SrTiN2 in P4/nmm
functional: PBEsol, at 300 K with vibrations
volume at 300 K with vibrations by PBEsol: 14.36 Å³ per atom

NbP2 in C2/m
functional: PBEsol, at 300 K with vibrations
volume at 300 K with vibrations by PBEsol: 15.72 Å³ per atom

xenotime YPO4
functional: PBEsol, at 300 K with vibrations
volume at 300 K with vibrations by PBEsol: 11.97 Å³ per atom
measured: volume 11.87 Å³/atom (diffraction)

La3Po4 in Cmmm
functional: PBEsol, at 300 K with vibrations
volume at 300 K with vibrations by PBEsol: 39.41 Å³ per atom

cubic perovskite SrPdH3
functional: PBEsol, at 300 K with vibrations
volume at 300 K with vibrations by PBEsol: 11.29 Å³ per atom

Ga5Si11As4 in R3m
functional: PBEsol, at 300 K with vibrations
volume at 300 K with vibrations by PBEsol: 21.29 Å³ per atom

PmAlSi in I41md
functional: PBEsol, at 300 K with vibrations
volume at 300 K with vibrations by PBEsol: 21.01 Å³ per atom

ThB12 in Fm-3m
functional: PBEsol, at 300 K with vibrations
volume at 300 K with vibrations by PBEsol: 8.41 Å³ per atom